Calculated properties

With hybrid DFT (HSE06), we obtain for CsRbSn2O3 [R-3m] a calculated smallest direct gap of 1.795 eV.

With DFT (r2SCAN), we obtain for SnGe₃S₈ [P1] a mean distance from Ge to its 4 nearest neighbours of 2.228 Å.

Calculations on Si₂Te₃S [Cm] with RPA@r2SCAN (remark: doubtful: the cell and its end members may not have kept one structure) yield an energy of mixing from SiS2 and SiTe2 in the Ibam structure of 28.49 meV/atom.

Calculations on Na₃YO₃ [Pm3̄m] with hybrid DFT (HSE06) yield an electron effective mass of 0.43 electron masses.

With hybrid DFT (HSE06), we obtain for AgNi₂Ga [P4/mmm] (in the PdNi₂Ga lattice) (remark: doubtful: it relaxed to a cell whose proportions differ from the given one's by over 8%) a calculated band gap of 0.00 eV.

With DFT-PBEsol, we obtain for WNi₄ [I4/m] (+2.4% uniaxial deformation along [110]) (remark: without LO-TO splitting) a highest zone-center phonon of 271 cm⁻¹.

Calculations on Na₂PbZnF₆ [Fm3̄m] with LAK (remark: doubtful: it includes the strain energy of another functional's geometry) yield a formation energy of -2.67 eV per atom.

With r2SCAN+rVV10, we obtain for Nb₂CrCu [Fm3̄m] (remark: doubtful: it includes the strain energy of another functional's geometry) a formation energy of 0.21 eV per atom.

Calculations on Y₃ZrN₄ [Cmmm] with DFT (r2SCAN) yield a phonon-limited resistivity at 300 K of 16.5 μΩ cm.

Calculations on Pb2ZnSSe2 [P3m1] with M06-SX yield a calculated band gap of 1.19 eV.

With DFT-PBEsol, we obtain for Zr₂AgCu [P4/mmm] a bulk modulus of 119 GPa.

Calculations on Cs₂LiSbBr₆ [Fm3̄m] with hybrid DFT (HSE06) yield a volume of 34.7 Å³ per atom.

Calculations on In5B2AsSb6 [R3m] with DFT (r2SCAN) yield a lattice constant a of 4.332 Å, a lattice constant c of 75.65 Å, a density of 5.676 g/cm³ and a mean distance to the nearest neighbour of 2.569 Å.

Calculations on Ti2PtAl3 [P3m1] with DFT (LDA) yield a density of states within about 0.2 eV of the Fermi level of 0.643 states/eV per atom.

Calculations on HgGa₄Bi₄Se [R3m] with DFT-PBEsol yield a volume of 31.2 Å³ per atom.

Calculations on Ta4Nb4MnFe [Cmmm] (+2.4% uniaxial strain along [010]) with DFT (r2SCAN) yield a longest distance from Fe to its first shell of neighbours of 2.701 Å and a mean transverse strain of -0.627 %.

With r2SCAN+D3(BJ), we obtain for TaBiO₅ [P4/n] (remark: without LO-TO splitting) a highest zone-center phonon of 800 cm⁻¹.

Calculations on Sc₂Pd₂Zn [Immm] (in the Sc₂Ni₂Zn lattice) with DFT-PBEsol yield a density of states within about 0.2 eV of the Fermi level of 0.625 states/eV per atom, a Drude plasma energy (mean over directions) of 4.401 eV and a resistivity times mean free path, ρλ (mean over directions) of 12.19 10⁻¹⁶ Ω m².

With PET-MAD-S 1.6 (machine-learned potential), we obtain for SrCaAg₂P₂ [P3̄m1] a bulk modulus of 61 GPa.

Calculations on LiNbRhGa [F-43m] with hybrid DFT (HSE06) yield a calculated smallest direct gap of 1.534 eV and a hole mass (harmonic mean over directions) of 0.287 m_e.

With RS-DDH, we obtain for WMo₂STe₃Se₂ [Cm] (under biaxial strain of +1.5% in the (001) plane) a calculated band gap of 1.15 eV.

Calculations on Ru₂NiAl₃ [P3̄m1] (under biaxial strain of +1.5% in the (0001) plane) with DFT (LDA) yield a density of states within about 0.2 eV of the Fermi level of 0.240 states/eV per atom.

Calculations on In₆P₂AsSb₃ [P3m1] with DFT-PBEsol yield a volume of 30.3 Å³ per atom.

With rev-vdW-DF2, we obtain for PtTe [R3̄m] (-1.2% uniaxial deformation along [11̄00]) (remark: without LO-TO splitting) a highest zone-center phonon of 172 cm⁻¹. Measurements on PtTe (R-3m) find a highest zone-centre phonon of 185.1 cm⁻¹ (film, Raman).